Simulation summary

[r2SCAN+rVV10] tin telluride [R-3m], (0001) in-plane biaxial strain of +0.75%: volume = 33.8 Å³ per atom; vs experiment: unstrained SnTe (Fm-3m): volume = 31.55 Å³/atom (diffraction)
[PBEsol] ordered SrSiAs1.5P0.5 [C2]: ΔE_f = -0.64 eV per atom
[LDA] Ti2MoZr6N3 [C2/m] (remark: doubtful: it includes the strain energy of another functional's geometry): ΔE_f = -1.08 eV per atom
[PBEsol] sodium oxide [Fm-3m]: volume = 14.1 Å³ per atom; vs experiment: volume = 14.25 Å³/atom (diffraction)
[PBEsol] FrGaO2 [I-42d]: electron effective mass m* = 0.26 m₀
[r2SCAN+D3(BJ)] ordered TiPtS3Te0.5Se0.5 [Cm]: lowest Γ-point phonon frequency excluding acoustic modes (imaginary reported as negative) = 83.64 cm⁻¹
[PBEsol] Ga6P2As3Sb [P-4m2]: theoretical E_g^dir = 0.438 eV
[optB88-vdW] TiCu3 [Pm-3m]: lowest Γ-point phonon frequency excluding acoustic modes (imaginary reported as negative) = 118.8 cm⁻¹
[HSE06] thortveitite-type indium germanate [C2/m]: theoretical E_g^dir = 3.892 eV; vs experiment: band gap = 4.43 eV
[AM05] NbV2C [Cmcm] (remark: doubtful: it includes the strain energy of another functional's geometry): ΔE_f = -0.40 eV per atom
[MS-PBEl] ScNaF4 [P4/mmm]: electron effective mass m* = 3.15 m₀
[PBEsol] GaAl2N3 [Cc]: volume = 10.8 Å³ per atom